Computed values

Within HSE06 hybrid DFT, LaYS3 [Cmc21] is found to have a calculated least direct gap of 1.97 eV. Experiment gives LaYS3 (P21/m) a band gap of 2.0 eV (at an unstated temperature).
Within r2SCAN meta-GGA, Ca2LaO2(AsO4) [Cmc21] is found to have a calculated least direct gap of 3.64 eV.